Simulation summary

[DFT-PBEsol] Mo2RhPt in Pmm2, +1.6% biaxial strain in the (100) plane: cell volume per atom = 14.9 Å^3/atom
[DFT-PBE] orthorhombic Nd₁₀CrGe₂Si₃ in Fmm2: heat of formation = -0.46 eV/atom
[optB88-vdW] Sc3V3Bi2 in Amm2, at 0.5 GPa (remark: doubtful): density of states N(E) averaged over approximately E_F ± 0.2 eV = 1.163 states/eV per atom
[DFT-PBE] monoclinic Pb₂Bi₂O₅ in P2₁/c: heat of formation = -1.09 eV/atom
[HSE06@PBE] wurtzite AlSb in P63mc, -1.2% biaxial strain in the (11-20) plane: theoretical lowest direct bandgap = 1.393 eV; vs experimental value: unstrained AlSb (F-43m): smallest direct gap = 2.27 eV (300 K)
[PBE+D3(BJ)] monoclinic HfPtS₄ in P2/m, biaxial ε_∥ = +1.6%, (100) plane (remark: without LO-TO splitting): maximum zone-center phonon frequency (no LO-TO splitting) = 341 cm⁻¹
[DFT-PBE] monoclinic PtPd₃Si₄ in Pm, biaxial ε_∥ = +1.2%, (010) plane: density of states N(E) averaged over approximately E_F ± 0.2 eV = 0.272 states/eV per atom, E_strained − E_unstrained = 2.396 meV per atom, mean biaxial stress (tension positive) = 1.900 GPa
[MACE-MPA-0 (machine-learned potential)] tetragonal LaYAl₂O₆ in P4/mmm: heat of formation = -3.40 eV/atom
[mBJ] PbBi2SnO6 in R32, at 6 GPa: m_h* (harmonic average over directions) = 0.453 mₑ
[DFT-r2SCAN] B11 TiAu: cell volume per atom = 16.9 Å^3/atom; vs experimental value: TiAu (Pm-3m): volume = 17.23 Å³/atom (diffraction)
[MACE-MPA-0 (machine-learned potential)] NaAgClBr in R3m, +3% biaxial strain in the (0001) plane: cell volume per atom = 25.5 Å^3/atom
[GFN1-xTB (tight binding)] 3R-MoSe2 in R3m, -3% biaxial strain in the (0001) plane (remark: doubtful: it relaxed to a cell whose proportions differ from the given one's by over 8%): cell volume per atom = 19.2 Å^3/atom
[PBE+U] tetragonal BaGd₂PdO₅ in P4/mbm: heat of formation = -3.02 eV/atom
[optB86b-vdW] orthorhombic Ti₂VCN₂ in Imm2 (remark: doubtful: it includes the strain energy of another functional's geometry): heat of formation = -1.42 eV/atom
[DFT-r2SCAN] rhombohedral TiTaCN in R3m: density of states N(E) averaged over approximately E_F ± 0.2 eV = 0.326 states/eV per atom, mean Fermi speed = 6.724 10⁵ m/s
[PBE+U] monoclinic SrNi₃Si₄O₁₂ in C2: largest atomic spin magnetic moment = 1.810 Bohr magnetons
[GLLB-SC] monoclinic GeSi₂O₆ in C2: theoretical bandgap = 8.10 eV
[GW (G₀W₀@PBE)] cubic perovskite YAlO₃ in Pm3̄m: theoretical bandgap = 4.57 eV
[DFT-PBE] trigonal Ta₃Mo₃C₄Si₂ in P3̄m1: heat of formation = -0.31 eV/atom
[DFT-PBE] cubic NiFe₂ in Fm3̄m: lowest optical phonon frequency at Γ (imaginary shown as negative) = 187.7 cm⁻¹
[rev-vdW-DF2] trigonal BaMg₂Sb₂ in P3̄m1: cell volume per atom = 33.3 Å^3/atom; vs experimental value: volume = 31.92 Å³/atom (diffraction)
[DFT-PBEsol] trigonal TiMo₄Cr₃N₈ in P3m1, 8 GPa: theoretical bandgap = 0.00 eV
[DFT-PBEsol] CuAu-ordered In₀.₅Ga₀.₅Sb in P4̄m2, +5.4% [110]/[001] shear strain (remark: without LO-TO splitting): maximum zone-center phonon frequency (no LO-TO splitting) = 206 cm⁻¹
[DFT-PBEsol] rhombohedral Sn₂Ge₂SSe₃ in R3̄m, biaxial ε_∥ = +0.8%, (0001) plane: strain along the (0001) plane normal = -0.783 %